Calculated properties

Compound & Symmetry & System & Method & Volume [A^3/atom] & experimental value \\
\hline
cubic Zn$_3$MgTe$_4$ & P-43m, No. 215 & - & DFT-HSE06 & 30 & - \\
hexagonal InLa$_2$N & P6$_3$/mmc, No. 194 & - & DFT-r2SCAN & 26 & - \\
triclinic CF$_5$NS$_2$ & P-1, No. 2 & external pressure of 3 GPa & MACE-MPA-0+D3(BJ) (machine-learned potential) & 13 & CF5NS2 (P-1) at ambient pressure: volume = 15.72 Å³/atom (diffraction) \\
tetragonal In$_2$SbBi & I-42d, No. 122 & - & HSEsol & 35 & - \\
hexagonal La2O3 & P-3m1 & -0.75% uniaxial strain along [1-100] & WC & 16 & unstrained La2O3 (Ia-3): volume = 18.62 Å³/atom (diffraction) \\
hexagonal Ti$_5$Cd & P-6m2, No. 187 & external pressure of 10 GPa & DFT-PBEsol & 16 & - \\
tetragonal NiRu$_2$W & P4/mmm, No. 123 & under uniaxial strain of -1% in the [001] direction & DFT-PBEsol & 13 & - \\
IrO2 & P42/mnm & +2% uniaxial strain along [100] & DFT-HSE06 & 10 & unstrained IrO2 (P42/mnm): volume = 10.68 Å³/atom (diffraction) \\
BeCu2Cl4 & I-42m & at 16 GPa & BEEF-vdW & 16 & - \\
orthorhombic MgCu$_2$SiS$_2$Te$_2$ & Fmm2, No. 42 & - & MACE-MPA-0 (machine-learned potential) & 23 & - \\
trigonal Nb$_2$Hf$_2$CN$_3$ & P-3m1, No. 164 & - & DFT-r2SCAN & 11 & - \\
orthorhombic GaTi$_2$Ge$_3$ & Amm2, No. 38 & biaxial ε$_∥$ = +0.8%, (001) plane & DFT-PBEsol & 16 & - \\
hexagonal GaAuZr & P-6m2, No. 187 & - & DFT-r2SCAN & 19 & - \\
trigonal GaIn$_2$PSb$_2$ & P3m1, No. 156 & - & DFT-PBEsol & 29 & - \\
cubic potassium tantalum oxide & - & under uniaxial strain of -1.2% in the [001] direction & DFT-r2SCAN & 13 & unstrained KTaO3 (Pm-3m): volume = 12.69 Å³/atom (298 K, diffraction) \\
luzonite AlGa$_3$As$_4$ & - & - & DFT-r2SCAN & 23 & - \\
wurtzite aluminium phosphide & - & biaxial ε$_∥$ = +1%, (0001) plane & DFT (LDA) & 20 & - \\
orthorhombic Ag$_2$Cu$_2$ScMg & Imm2, No. 44 & - & DFT-r2SCAN & 17 & - \\
orthorhombic Ti$_2$HfSiO$_8$ & Cmm2, No. 35 & external pressure of 4.5 GPa & MACE-MPA-0 (machine-learned potential) & 10 & - \\
tetragonal AlB$_2$N$_2$P & I-4m2, No. 119 & under uniaxial strain of +1.5% in the [001] direction & MS2 & 9 & - \\
tetragonal Ir$_6$RuV & P4/mmm, No. 123 & - & OFR2 & 14 & - \\
monoclinic AlGaInYSb$_4$ & Pm, No. 6 & - & PET-OMAD-S (machine-learned potential) & 33 & - \\
rhombohedral LaLuC$_2$ & R-3m, No. 166 & - & DFT-PBEsol & 17 & - \\
ZrTa3Si2Ge2Te4 & Fmm2 & - & DFT (LDA) & 21 & - \\